Simulation summary

As measured, unstrained V3S4 (P63/m) has a volume of 16.99 Å³/atom (295 K, diffraction). CHGNet 0.3.0 (machine-learned potential) gives trivanadium tetrasulfide (space group No. 176) (-0.8% strain applied along the [11-20] axis) an atomic volume of 17 A^3/atom. PET-MAD-S 1.6 (machine-learned potential) gives GaSn (space group No. 194) an atomic volume of 24 A^3/atom. PBE+D3(BJ) predicts that WSTe (space group No. 186) has an atomic volume of 20 A^3/atom. Experiment gives unstrained Ti3O5 (C2/m) a volume of 10.93 Å³/atom (diffraction). GGA-PBEsol gives trititanium pentaoxide (space group No. 12) (under biaxial strain of +0.5% in the (100) plane) an atomic volume of 11 A^3/atom. In experiments on InAs (F-43m), the volume is 27.79 Å³/atom (diffraction). GGA-PBE gives zinc-blende InAs (space group F-43m) an atomic volume of 30 A^3/atom. PET-MAD-S 1.6 (machine-learned potential) predicts that ordered Cd$_{0.75}$Zn$_{0.25}$S (space group No. 8) has an atomic volume of 24 A^3/atom. rev-vdW-DF2 predicts that SnHfO$_{3}$ (space group No. 148) (under biaxial strain of -4.5% in the (0001) plane) has an atomic volume of 17 A^3/atom. When unstrained AlSb (F-43m) is measured, the volume is 28.86 Å³/atom (diffraction). PET-OMat-S (machine-learned potential) predicts that aluminium antimonide (space group No. 63) (+1.5% strain applied along the [010] axis) has an atomic volume of 25 A^3/atom.